Calculated properties

* LaCuBi2 (P4/nmm): r²SCAN+rVV10 shear modulus 23.4 GPa, Young's modulus 62.6 GPa, universal anisotropy index 1.4
* Co5Pt (P4/mmm): r²SCAN shear modulus 94.8 GPa, Young's modulus 248 GPa, universal anisotropy index 2.1
* Ca6PtSb2 (P-62m): r²SCAN+rVV10 shear modulus 21.5 GPa, Young's modulus 55.3 GPa, Poisson ratio 0.29, hydrostatic bulk modulus 43.5 GPa, universal anisotropy index 0.01
* Sr2CuGa3Al4 (P-4m2): r²SCAN shear modulus 28.7 GPa, universal anisotropy index 0.51
* Li2IrO3 (C2/c): r²SCAN shear modulus 74.5 GPa, Young's modulus 189 GPa, Poisson ratio 0.27, density 7.94 g/cm³, hydrostatic bulk modulus 135 GPa, universal anisotropy index 0.39; vs experiment: Li2IrO3 (C2/m): bulk modulus 106 GPa (single crystal, synchrotron single-crystal XRD to 3.8 GPa)
* SrIr6SiAs3 (P-6m2): r²SCAN shear modulus 55.4 GPa, Young's modulus 153 GPa, universal anisotropy index 3.9
* Sr2PdAu3Ge4 (P-4m2): r²SCAN shear modulus 19.9 GPa, Young's modulus 55.3 GPa, Poisson ratio 0.39, universal anisotropy index 0.58
* Sn2GeSe3 (P3m1): r²SCAN+rVV10 shear modulus 19.0 GPa, universal anisotropy index 6.0
* ZrCo4Cu (F-43m): r²SCAN shear modulus 38.5 GPa, Young's modulus 107 GPa, universal anisotropy index 0.36
* Sc2FeAl (P4/mmm): r²SCAN shear modulus 37.2 GPa, Young's modulus 96.0 GPa, Poisson ratio 0.29, hydrostatic bulk modulus 76.3 GPa, universal anisotropy index 2.1, bulk over shear modulus 2.06
* Ce2H4Se (R-3m): r²SCAN shear modulus 48.0 GPa, Young's modulus 118 GPa, Poisson ratio 0.23, density 5.87 g/cm³, hydrostatic bulk modulus 71.7 GPa, universal anisotropy index 0.37
* DyVO3 (P2_1/c): r²SCAN+U shear modulus 95.6 GPa, Young's modulus 248 GPa, Poisson ratio 0.30, density 7.76 g/cm³, hydrostatic bulk modulus 202 GPa, universal anisotropy index 0.15